First-principles data

GdCoAgB2 [I-4m2], at 16 GPa / DFT (PBEsol) / theoretical band gap 0.0 eV
hexagonal La2O3 [P-3m1] / r²SCAN+D3(BJ)-ATM / theoretical band gap 4.2 eV [measured: band gap = 5.5 eV]
WCs<sub>2</sub>I<sub>6</sub> [No. 225] / HSE06 hybrid DFT / theoretical band gap 0.0 eV
cubic BAs / HSE06@PBE / theoretical band gap 1.8 eV [measured: band gap = 1.81 eV (cubic)]
Al<sub>3</sub>B<sub>5</sub>N<sub>8</sub> [No. 38] / PBEsol+D3(BJ) / theoretical band gap 2.7 eV
AlZnLiF<sub>6</sub> [No. 149] / HSE06@PBE / theoretical band gap 8.3 eV
ordered SnS<sub>1.25</sub>Se<sub>0.75</sub> [No. 8], at 4 GPa / HSE06 hybrid DFT / theoretical band gap 1.0 eV [measured: SnS1.25Se0.75 (alloy, P-3m1) at ambient pressure: optical gap = 1.71 eV (300 K, piezoreflectance)]
MoTaN<sub>2</sub> [No. 164], +1.6% biaxial strain in the (10-10) plane / DFT-LDA / theoretical band gap 0.0 eV
ScCsCl<sub>4</sub> [No. 137], -1% biaxial strain in the (001) plane / DFT (PBEsol) / theoretical band gap 4.6 eV
InS [No. 12], on the lattice of InSe / PBE0 / theoretical band gap 2.3 eV [measured: unstrained InS (orthorhombic, Pnnm): band gap = 1.9 eV]
SnSi<sub>2</sub> [No. 119] / mBJ / theoretical band gap 0.9 eV
Cd2SSe [P3m1] / HSE06 hybrid DFT / theoretical band gap 1.6 eV
BP [No. 194], at 3 GPa / rev-vdW-DF2 / theoretical band gap 0.0 eV [measured: BP (F-43m) at ambient pressure: band gap = 2.2 eV (powder, optical spectroscopy)]
NiS [No. 129] / LDA (VWN) / theoretical band gap 0.0 eV [measured: NiS (hexagonal NiAs-type, low-temperature phase, P63/mmc): band gap = 0.15 eV (single crystal, optical reflectivity)]
GeSi<sub>2</sub>C<sub>3</sub> [No. 156] / HSE06@PBE / theoretical band gap 2.2 eV
PtSnS<sub>4</sub> [No. 10] / GW (G₀W₀@PBE) / theoretical band gap 1.5 eV